Computed values

CsCl-type LuIr was studied in r2SCANh, where its spin moment of Ir equals 0.22 μB.
alpha-Bi2O3 (space group P21/c) was studied in r2SCAN+D4, where its longitudinal speed of sound equals 3.34 km/s, its transverse speed of sound equals 1.85 km/s and its Debye temperature equals 237 K. When Bi2O3 (P21/c) is measured, the Debye temperature is 316 K (α).
Within r2SCAN-L, D022 vanadium trialuminide is found to have a volume of 14.3 Å³/atom.
orthorhombic lithium thioindate (space group #33) (structure relaxed at the r²SCAN level) was studied in LAK, where its calculated least direct gap equals 3.09 eV. Measurements on it find a band gap of 3.54 eV (single crystal).
CuAlTe2 (space group I-42d) (on the r2SCAN+rVV10 structure) was studied in HSE06, where its calculated least direct gap equals 2.27 eV. In the lab, it shows a band gap of 2.06 eV.
Within RPBE, double perovskite barium magnesium tungstate (space group #225) (remark: the highest of several) is found to have a LO phonon at Γ of 655 cm⁻¹.
MgCu2-type YFe2 was studied in r²SCAN, where its spin moment of Y equals 0.56 μB and its spin moment of Fe equals 2.58 μB. In experiments on YFe2 (Fd-3m), the ordered moment is 1.77 μB (MgCu2 type, for Fe).
triclinic Au2 K2 S4 Sn1 (space group #2) was studied in HSE06, where its volume equals 29.0 Å³/atom. Experiment gives Au2 K2 S4 Sn1 (P-1) a volume of 26.85 Å³/atom (diffraction).